Calculated properties

According to GGA-PBEsol, the neutral point defect V_Mg in MgMn3Te4 (space group P-4m2) (32-atom supercell) has a mean outward shift of the defect site's first shell of neighbours of -0.178 Å and a largest shift of a host atom of 0.193 Å. At the WC level, Sn substituting for Zr in TiZrCN (space group R3m) (1 in 7) (remark: doubtful: it includes the strain energy of another functional's geometry) shows a substitution energy of 6.11 eV. According to AM05, AgCu8N3 (space group Cmmm) has a theoretical gap between filled and empty levels of 0.059 eV. At the r2SCAN meta-GGA level, a neutral Cu interstitial in Bi2O2Se (space group I4/mmm) (25-atom cell, from the pure elements) (remark: doubtful: it includes the strain energy of another functional's geometry) shows a formation energy of 1.58 eV. At the GGA-PBE level, Ag3TaSe4 (space group P-43m) shows a hole mass (harmonic mean over directions) of 0.616 m_e. According to HSE06 hybrid DFT, GeSiN2O(0 0 1) surface (space group P21) (t_film = 4.8 Å) has a theoretical band gap of 3.90 eV. According to PET-MAD-S 1.6 (machine-learned potential), TiIrSi2 (space group P21/m) has a lowest optical phonon at the zone centre (negative if imaginary) of 90.07 cm⁻¹. At the r2SCAN+rVV10 level, the point defect Ge_Ga (site 2 of 5) in Ga5P4As (space group Cm) (substituted fraction x = 1/15) shows a theoretical widest gap near the Fermi level of 1.133 eV and a theoretical gap between filled and empty levels of 0.000 eV. In experiments on undoped Ga5P4As (alloy, F-43m), the band gap is 2.2 eV (300 K). According to DFT-LDA, YGaInN3 (space group Cm) has a volume of 14.3 Å³ per atom. At the GGA-PBE level, Hf2Zr2N3 (space group R3m) (remark: doubtful) shows a density of states within about 0.4 eV of the Fermi level of 0.435 states/eV per atom. At the GGA-PBE level, KO3Cl phase II(11-20) surface (t_film = 11.4 Å) shows an ionization energy of 6.49 eV. According to PBE0, Al3PAsSb (space group P3m1) has a theoretical widest gap near the Fermi level of 1.830 eV and a theoretical gap between filled and empty levels of 1.830 eV.